{"formula": "lead hafnium niobium oxide (Pb₂HfNbO₆)", "sg": "P4/mmm, no. 123", "case": "ordering with P4/mmm symmetry, 33% of pairs unlike", "xc": "HSE06 hybrid DFT", "theoretical band gap [eV]": 0.00}
{"formula": "chalcopyrite AgInSe2", "sg": "I-42d", "xc": "rSCAN", "mean atomic volume [A^3/atom]": 28.0, "measured": "volume = 27.00 Å³/atom (diffraction)"}